NaAg3TiS4 (P-43m) / PET-MAD-S 1.6 (machine-learned potential) / volume: 24.3 Å³ per atom
NbRh2Cu (P4/mmm) / PBEsol+SOC / density of states within about 0.2 eV of the Fermi level: 0.245 states/eV per atom
Pt2PdSn (P4/mmm) / MACE-MPA-0 (machine-learned potential) / shear modulus (Hill average): 54.14 GPa / Young's modulus (Hill average): 147.8 GPa / highest zone-centre vibration of the computed cell: 179.9 cm⁻¹ / Poisson's ratio (Hill average): 0.364 / longitudinal speed of sound in a polycrystal: 4.072 km/s / transverse speed of sound in a polycrystal: 1.880 km/s
WC-type MoP, shear strain of +2.4% between the [11-20] and [0001] directions / PBEsol / density of states within about 0.2 eV of the Fermi level: 0.387 states/eV per atom / mean Fermi velocity: 6.268 10⁵ m/s / energy relative to the unstrained cell: 4.585 meV/atom / shear stress: 4.358 GPa
KPbIrH6 (F-43m) / PBEsol / formation energy: -0.19 eV per atom
AlVO4 (F-43m) / BLYP / calculated smallest direct gap: 3.447 eV
LaPtSn (P-6m2), -3.6% biaxial strain in the (11-20) plane / r2SCAN+rVV10 / volume: 23.8 Å³ per atom; vs lab value: unstrained LaPtSn (Pnma): volume = 23.63 Å³/atom (diffraction)
hexagonal close-packed V / PBEsol / volume: 13.3 Å³ per atom; vs lab value: V (Im-3m): volume = 13.78 Å³/atom (diffraction)
YNiSb (F-43m) / PBEsol (remark: without LO-TO splitting) / highest zone-center phonon: 202 cm⁻¹
ScGe2 (Cmcm) / HSE06 / lowest optical phonon at the zone centre (negative if imaginary): 86.74 cm⁻¹
Cs2YbCl4 (I4/mmm), +1.5% isotropic strain within the (001) plane / SevenNet-0+D3(BJ) (machine-learned potential) / volume: 35.7 Å³ per atom
TaCoRh2 (P4/mmm) / PBEsol / density of states within about 0.2 eV of the Fermi level: 0.675 states/eV per atom / mean Fermi velocity: 4.009 10⁵ m/s / shear modulus (Hill average): 159.8 GPa / Young's modulus (Hill average): 403.9 GPa / elastic constant C11: 434.9 GPa / elastic constant C12: 198.9 GPa